LDA predicts that Pb$_5$HgSe$_3$Te$_3$ [P3m1] (remark: doubtful: it includes the strain energy of another functional's geometry) has a ΔE$_f$ of -0.4 eV per atom.

PBEsol gives Pd5Si3 [Cmmm] a ΔE$_f$ of -0.5 eV per atom.

PBEsol predicts that Mn$_3$Ni$_5$ [Cmmm] (+2% uniaxial deformation along [010], cell otherwise fixed) has an electronic density of states near the Fermi level (within about 0.2 eV) of 0.809 states/eV per atom, a spin polarization near E$_F$ of 15.13 %, a largest local magnetic moment (spin contribution) of 3.332 μB, a total energy per atom referenced to zero strain of 3.206 meV per atom and a stress along the uniaxial loading direction (positive for tension) of 4.826 GPa.

r2SCAN gives La$_{12}$PdAuIn$_4$ [P-62m] (biaxial ε$_∥$ = -2.25%, (0001) plane) (remark: doubtful) a total energy per atom referenced to zero strain of 4.963 meV per atom.

r2SCAN predicts that SrMg$_2$F$_6$ [C2/m] has a ΔE$_f$ of -4.0 eV per atom.

PBEsol gives VPd$_4$Au$_3$ [Fmmm] (biaxial ε$_∥$ = -3%, (001) plane) a magnetization M of 0.0 μ_B/atom.

r2SCAN gives Pb$_2$Sn$_2$S$_3$Te [Pmm2] (uniaxial strain ε = -3.6% along [100]) a cell length a of 4.098 angstrom, a b lattice parameter of 6.077 angstrom, a unit-cell edge length c of 8.953 angstrom, a theoretical density of 6.522 g/cc, a mean nearest-neighbour distance of 2.845 angstrom and a min. Sn–1NN distance of 2.732 angstrom.

r2SCAN predicts that Au2ZnSiSe4 [Pmn21] (remark: doubtful) has a hole effective mass (harmonic mean over directions) of 0.656 m_0.

HSE06+D3 gives MgGeO$_3$ [P2$_1$/m] (+3% uniaxial deformation along [010], cell otherwise fixed) an effective mass of electrons of 0.39 m_0.

TASK predicts that C$_{16}$H$_8$Br$_2$As$_2$O$_2$ [P2$_1$/c] (remark: doubtful: the cells may differ in a second way, such as a distortion that only some of them made, so their differences needn't come from the stated change) has an effective mass of electrons of 2.87 m_0.

In experiments on SnO (P4/nmm), the volume is 18.13 Å³/atom (296 K, diffraction). rev-vdW-DF2 gives SnO [Pmn2$_1$] an atomic volume of 19 Å³ per atom.

PBEsol predicts that ordered Hf$_{0.75}$Ti$_{0.25}$Fe [P4/mmm] has an electronic density of states near the Fermi level (within about 0.2 eV) of 0.429 states/eV per atom, a VRH shear modulus G of 86.31 GPa, a polycrystalline Young's modulus (Hill) of 225.2 GPa, an elastic modulus C$_{11}$ of 361.2 GPa, an elastic modulus C$_{12}$ of 104.2 GPa and an elastic modulus C$_{13}$ of 108.7 GPa.

r2SCAN-L predicts that MnCo$_3$ [P6$_3$/mmc] (biaxial ε$_∥$ = -1%, (0001) plane) has a calculated band gap of 0.0 eV.

r2SCAN gives hexagonal delafossite ScCuO$_2$ (strained +4.5% in shear between [11-20] and [1-100]) a total energy per atom referenced to zero strain of 6.136 meV per atom and a tangential stress of 3.379 GPa.

r2SCAN gives Y$_3$Pt$_2$Hg$_3$ [P-62m] an electronic density of states near the Fermi level (within about 0.2 eV) of 0.584 states/eV per atom.

LDA gives NbMoSi$_2$C$_4$ [P3m1] an electronic density of states near the Fermi level (within about 0.2 eV) of 0.487 states/eV per atom.